Calculated properties

According to r2SCAN meta-GGA, Sc4N2O3 (C2/m, monoclinic) has a volume of 12 Å³ per atom.
According to r2SCAN meta-GGA, Ti2HfBa3O9 (P-3m1, trigonal) has a volume of 13 Å³ per atom.
At the PET-OMat-S (machine-learned potential) level, V8NiPd2Pt (C2/m) shows a volume of 14 Å³ per atom.
At the r²SCAN+rVV10 level, ZnCuIr2 (P4mm, tetragonal) (-0.75% uniaxial strain along [100]) shows a volume of 13 Å³ per atom.
According to GGA-PBEsol, MgPt2Zn2Ga2 (R-3m) has a volume of 16 Å³ per atom.
At the r2SCAN meta-GGA level, ordered Cd0.2Hg0.6Zn0.2S (R3m, rhombohedral) shows a volume of 25 Å³ per atom.
At the PET-OMAD-S (machine-learned potential) level, In3NSb2 (I-4m2, tetragonal) shows a volume of 27 Å³ per atom.
At the GGA-PBEsol level, Ag2LiSbS4 (I-4, tetragonal) shows a volume of 23 Å³ per atom.
At the r²SCAN+SOC level, AlRh4Ti5 (P4/mmm, tetragonal) shows a volume of 15 Å³ per atom.
At the r2SCAN meta-GGA level, Zr6GaSi (Pm-3) shows a volume of 20 Å³ per atom.
According to MACE-MPA-0 (machine-learned potential), NbTaN (P31m, trigonal) has a volume of 14 Å³ per atom.
According to MS2, Nb3V (P4/mmm, tetragonal) has a volume of 17 Å³ per atom.
At the GGA-PBEsol level, SrAg2Al (R-3m) shows a volume of 24 Å³ per atom.
At the LAK level, ordered CdS0.5Se0.5 (I41/amd, tetragonal) shows a volume of 23 Å³ per atom.
At the GGA-PBEsol level, InPdMg4 (I422, tetragonal) shows a volume of 21 Å³ per atom.
According to GFN1-xTB (tight binding), Si2CGe (Pmn21, orthorhombic) (+2.4% uniaxial strain along [010]) has a volume of 16 Å³ per atom.
According to HSE06 hybrid DFT, ordered In0.75Ga0.25Sb0.25As0.75 (P3m1, trigonal) has a volume of 29 Å³ per atom.
At the r²SCAN+rVV10 level, GaAl7As8 (P3m1) shows a volume of 23 Å³ per atom.
At the HSE06 hybrid DFT level, Heusler AlCu2Ti (-1% biaxial strain in the (110) plane) shows a volume of 13 Å³ per atom. Measurements on unstrained AlCu2Ti (Fm-3m) find a volume of 13.66 Å³/atom (diffraction).
At the GGA-PBEsol level, Sc2InAlN4 (C2/m) shows a volume of 11 Å³ per atom.
According to HSE06 hybrid DFT, Zn2Ru4HfGe (P4/mmm, tetragonal) has a volume of 14 Å³ per atom.
At the r2SCAN meta-GGA level, RuTaWV (F-43m, cubic) shows a volume of 15 Å³ per atom.
According to r2SCAN meta-GGA, 2H-NiBaO3 (P63/mmc, hexagonal) (+1.5% biaxial strain in the (10-10) plane) has a volume of 13 Å³ per atom. Measurements on unstrained NiBaO3 (P63/mmc) find a volume of 13.20 Å³/atom (diffraction).
At the GGA-PBEsol level, Cd3STe2 (P63mc, hexagonal) shows a volume of 31 Å³ per atom.